orthorhombic Al4GaN3O3 [Pmm2] | MS0 | volume: 11.5 Å³/atom
InAl2P2As [I-4m2] | MACE-MPA-0 (machine-learned potential) | volume: 23.4 Å³/atom
cubic Ba2TiSnO6 [Fm-3m], at 6 GPa | CAM-B3LYP | volume: 13.0 Å³/atom
trigonal B6NP5 [P3m1] | GGA-PBEsol | volume: 10.6 Å³/atom
tetragonal LuOI [P4/nmm] | PBEsol+D3 | volume: 21.4 Å³/atom; vs measured: volume = 22.80 Å³/atom (293 K, diffraction)
rhombohedral KNbO3 [R3m] | PET-OMAD-S (machine-learned potential) | volume: 12.9 Å³/atom; vs measured: KNbO3 (P4mm): volume = 12.98 Å³/atom (diffraction)
SrSnSe2 [P4/mmm] | GGA-PBEsol | volume: 28.1 Å³/atom
tetragonal NbWC [P4/nmm] | mBEEF | volume: 12.8 Å³/atom